Simulation summary

1. CuPt-ordered Ga₂PAs, [0001] axis strained uniaxially by +0.8%: GGA-PBE strain averaged over the two transverse directions -0.129 %
2. trigonal As1 O6 Pb1 Sb1 (space group No. 149): WC volume 14.0 A^3/atom
3. YbMn2Sb2 (space group P-3m1): r²SCAN+rVV10 volume 25.6 A^3/atom [lab value: volume 26.35 Å³/atom (diffraction)]
4. trigonal Pb2 S1 Se1 (space group No. 156): LDA computed minimum direct energy gap 1.023 eV [lab value: PbS0.5Se0.5 (alloy, Fm-3m): band gap 0.33 eV (300 K)]
5. trigonal Be3 S1 Se5 Zn3 (space group No. 156): HSE06 computed minimum direct energy gap 3.267 eV
6. orthorhombic tungsten phosphide: LDA DOS within ~0.2 eV of EF 0.391 states/eV per atom
7. trigonal Ga1 In1 N2 (space group No. 156): SevenNet-l3i5 (machine-learned potential) elastic stiffness c44 55.40 GPa, VRH Poisson's ratio 0.303, HV (empirical estimate) 9.663 GPa, polycrystalline P-wave velocity 5.963 km s⁻¹, transverse acoustic velocity vT in polycrystalline form 3.173 km s⁻¹, Debye temperature ΘD from the average sound velocity 439.2 K
8. CuAu-I ordered InGaAs₂ (space group No. 115), [110] axis strained uniaxially by +3%: PBE+D3(BJ) (remark: without LO-TO splitting) highest optical phonon frequency at Γ 240 1/cm
9. orthorhombic BiSbO₄ (bismuth antimonate) (space group No. 65), [001] axis strained uniaxially by +2.4%: RPBE+D3 computed minimum direct energy gap 1.699 eV
10. trigonal Ag2 Au3 (space group No. 164): r²SCAN DOS within ~0.2 eV of EF 0.261 states/eV per atom
11. tetragonal Pd2 Pt1 (space group No. 139), [100] axis strained uniaxially by +2%: rev-vdW-DF2 DOS within ~0.2 eV of EF 2.045 states/eV per atom
12. tetragonal Cu2 Hg1 Se4 Si1 (space group No. 82): PBE0 computed bandgap energy 1.89 eV
13. trigonal Mg2 O3 Zn1 (space group No. 164): AM05+U volume 9.3 A^3/atom
14. orthorhombic O4 Si1 Sn1 (space group No. 18): MACE-MPA-0 (machine-learned potential) volume 10.0 A^3/atom
15. Li3Cd (space group Fm-3m): revPBE DOS within ~0.2 eV of EF 0.448 states/eV per atom, average vF 7.903 10⁵ m/s, elastic stiffness c11 17.85 GPa, elastic stiffness c12 20.53 GPa, elastic stiffness c44 18.64 GPa
16. hexagonal Ir1 Mn3 (space group No. 194), +4.5% strain along [11̄00], no Poisson relaxation: GGA-PBE computed bandgap energy 0.00 eV [lab value: unstrained Ir1 Mn3 (L12 (AuCu3 type), Pm-3m): band gap 0 eV (metallic, no gap)]
17. monoclinic Hf1 S4 Ti1 (space group No. 10): PBE+D3(BJ) (remark: without LO-TO splitting) highest optical phonon frequency at Γ 347 1/cm
18. trigonal Ag2 Al2 Au3 Cu2 (space group No. 156), at 6 GPa: GGA-PBEsol DOS within ~0.2 eV of EF 0.274 states/eV per atom
19. hexagonal Mo1 Ru4 (space group No. 187): r²SCAN+rVV10 computed bandgap energy 0.00 eV
20. rhombohedral C1 Nb1 S1 Sc1 (space group No. 160), [0001] axis strained uniaxially by -0.8%: PET-OMAD-S (machine-learned potential) volume 13.8 A^3/atom
21. tetragonal Ba3 O9 Ti2 Zr1 (space group No. 123): GGA-PBE volume 13.9 A^3/atom
22. tetragonal Hf1 O8 Ti3 (space group No. 111), at the lattice parameters of HfZr₃O₈: r²SCAN lowest zone-center optical phonon frequency (negative if imaginary) -194.3 1/cm, average ε∞ 6.696, n∞ (orientational average) 2.588
23. beta-tin nitride (space group No. 176): r²SCAN (remark: doubtful) mh* (harmonic average over directions) 2.595 m_0
24. orthorhombic Na2 Nb1 O6 Ta1 (space group No. 25): GGA-PBEsol (remark: doubtful) average electron effective mass 0.41 m_0
25. rhombohedral Ge1 Pb1 S1 Te1 (space group No. 160): PET-OMat-S (machine-learned potential) isotropic shear modulus μ (Hill approximation) 16.24 GPa, Hill Young's modulus EH 41.27 GPa, elastic stiffness c11 66.90 GPa, elastic stiffness c12 21.59 GPa, elastic stiffness c13 20.20 GPa, elastic stiffness c33 31.49 GPa
26. cubic ZnAl₂S₄ (zinc thioaluminate) (space group No. 227), [110] axis strained uniaxially by -0.8%: GGA-PBE mh* (harmonic average over directions) 0.625 m_0, strain energy 0.509 meV/atom, uniaxial tensile stress (negative in compression) -0.989 GPa
27. InGaP2 (space group P3m1), +3% shear strain between [11-20] and [1-100]: GW (G0W0@PBE) computed minimum direct energy gap 1.280 eV [lab value: unstrained Ga0.5In0.5P (alloy, F-43m): band gap 1.9 eV (298 K, direct, disordered, lattice-matched to GaAs, spectroscopic ellipsometry)]
28. CeZn5 (space group P6/mmm): r²SCAN (remark: doubtful) DOS within ~0.2 eV of EF 0.627 states/eV per atom, spin polarization near the Fermi level 45.65 %
29. orthorhombic BaH₂ (barium hydride) (space group No. 62): r²SCAN volume 18.4 A^3/atom [lab value: volume 18.54 Å³/atom (diffraction)]
30. monoclinic Au2 Cu1 Sn3 (space group No. 12), ε_biax = +1% in the (001) plane: GGA-PBE DOS within ~0.4 eV of EF 0.388 states/eV per atom, strain energy 1.174 meV/atom, ⟨σ∥⟩ (tension positive) 1.006 GPa
31. trigonal C4 Si2 Ta1 W1 (space group No. 156), ε_biax = -2.4% in the (0001) plane: GGA-PBE computed bandgap energy 0.00 eV
32. rhombohedral K1 Li1 Nb1 O6 Ta1 (space group No. 146): SevenNet-0 (machine-learned potential) formation energy per atom -2.56 eV/atom